PBE run on rhombohedral H4 La1 Sc1 [R-3m, rhombohedral], (11-20) surface, 3.7 Å film finished: work function = 2.2 eV
PBEsol run on orthorhombic ordered Mg0.625Zn0.375 [Amm2, orthorhombic] finished: energy of formation = 0.0 eV/atom
HSE06@PBE run on B4 ZnO, (10-10) surface, 8.5 Å film finished: calculated smallest direct gap = 2.627 eV; vs expt.: bulk ZnO (wurtzite, P63mc): band gap 3.44 eV (low temperature)
LDA run on trigonal Se [P3_221, trigonal], neutral Se interstitial (Se_{i}), 27-atom cell, from the pure elements (remark: doubtful: it includes the strain energy of another functional's geometry) finished: defect formation energy = 1.9 eV
r²SCAN run on rhombohedral Al2 Ga1 O6 Sc1 [R3, rhombohedral] finished: lattice constant a = 4.953 Å, lattice constant c = 13.52 Å
MACE-MPA-0 (machine-learned potential) run on Ni2Cu3 [Immm] finished: lowest optical phonon at the zone centre (negative if imaginary) = 98.56 cm⁻¹
PET-OMAD-S (machine-learned potential) run on hexagonal Be5 Hf1 [P6/mmm, hexagonal] finished: bulk modulus = 118 GPa
PBEsol run on tetragonal Al4 Co1 Rh2 Ru1 [P4mm, tetragonal] finished: density of states within about 0.2 eV of the Fermi level = 0.303 states/eV per atom, shear modulus (Hill average) = 121.3 GPa, Young's modulus (Hill average) = 305.0 GPa, elastic constant C11 = 355.9 GPa, elastic constant C12 = 133.8 GPa, elastic constant C13 = 135.8 GPa
PBEsol run on orthorhombic As1 Cl4 Tl1 [Cmmm, orthorhombic] finished: lattice constant a = 9.627 Å, lattice constant b = 9.786 Å, lattice constant c = 3.764 Å, density = 3.944 g/cm³, mean distance to the nearest neighbour = 2.570 Å, mean distance from As to its 6 nearest neighbours = 2.507 Å
PBEsol+D3 run on monoclinic ordered Cd0.5Hg0.5Br2 [C2/m, monoclinic], 2D slab, 1 layer finished: electron affinity = 4.8 eV
r²SCAN run on orthorhombic Ni1 Si1 [Pmmn, orthorhombic], neutral O in an interstitial position (O_{i}), 32-atom cell finished: density of states within about 0.4 eV of the Fermi level = 0.271 states/eV per atom
rev-vdW-DF2 run on α-ThSi2-type SrSi2 (remark: doubtful: it includes the strain energy of another functional's geometry) finished: energy of formation = -0.4 eV/atom; vs expt.: formation enthalpy -120.9 kJ/mol (298 K, Knudsen effusion mass spectrometry and weight loss)
r²SCAN run on Hf3CN2 [Immm], (001) surface, 14.5 Å film finished: density of states within about 0.2 eV of the Fermi level = 0.335 states/eV per atom
HSE06@PBE run on orthorhombic Pb1 Se1 [Cmcm, orthorhombic], 2D slab, 3 layers finished: electron affinity = 3.3 eV; vs expt.: Pb1 Se1 (Fm-3m): electron affinity 4.2 eV
rVV10 run on hexagonal B1 N1 [P-6m2, hexagonal], 2D slab, 4 layers (remark: doubtful) finished: ionization energy = 5.9 eV
r²SCAN run on monoclinic Nb1 O5 Ta1 [Cm, monoclinic], (0 1 0) surface, 3.9 Å film finished: electron affinity = 3.9 eV
PBE+D3(BJ) run on tetragonal Cl4 K2 Mg1 [I4/mmm, tetragonal], (1 0 0) surface, 7.4 Å film finished: calculated smallest direct gap = 4.513 eV
r²SCAN run on chalcopyrite MgSiP2, (1 1 0) surface, 4.1 Å film finished: surface energy = 0.8 J/m2
MACE-MPA-0 (machine-learned potential) run on CaSeO4 [I41/a] finished: volume = 13 Å³/atom
PBEsol run on monoclinic Ge4 Mo1 V1 [P2_1/m, monoclinic] finished: calculated band gap = 0.0 eV
PBE run on Sr3AlN3 [P63/m], (0001) surface, 13.3 Å film finished: ionization energy = 3.3 eV
GW (G0W0 from PBE) run on Si-I finished: calculated band gap = 1.1 eV; vs expt.: band gap 1.09 eV (cubic, 300 K)
HSEsol run on rhombohedral Al1 In1 O4 Zn1 [R3m, rhombohedral], (11-20) surface, 8.2 Å film finished: calculated smallest direct gap = 3.128 eV
PBEsol run on Sc2Ta2Al3 [Cmmm], neutral Al-on-Sc antisite, 28-atom cell, from the pure elements finished: defect formation energy = 0.7 eV
PET-OMAD-S (machine-learned potential) run on NbRuAl2 [I-4m2], (100) surface, 3.9 Å film finished: surface energy = 1.7 J/m2
PBEsol run on cubic Laves phase TiCo2 finished: lattice constant a = 6.553 Å; vs expt.: a = 6.692 Å (MgCu2 type (C15))
RPBE run on m-ZrO2, N on the O site (N_{O}) (4-fold site), 6.25% N finished: calculated widest gap near the Fermi level = 2.788 eV, calculated gap between filled and empty levels = 0.553 eV; vs expt.: undoped ZrO2 (monoclinic, P21/c): band gap 5.83 eV (direct)
vdW-DF run on AlScO3 [P3m1], sheet, 1 layer (remark: doubtful) finished: ionization energy = 8.8 eV
HSE06@PBE run on Ba2 O4 Sn1, (001) surface slab, about 13 Å thick, with Sr for the outermost Ba finished: calculated smallest direct gap = 4.188 eV
r²SCAN run on cubic Ga1 Pt1 [P2_13, cubic], (0 0 1) surface, 9.9 Å film finished: surface energy = 1.1 J/m2
LDA run on orthorhombic ordered Hf0.5Zr0.5O2 [P2_12_12_1, orthorhombic] finished: calculated band gap = 3.6 eV
LDA run on Al1 As1, (110) surface slab, about 14 Å thick, with P for the outermost As finished: ionization energy = 5.5 eV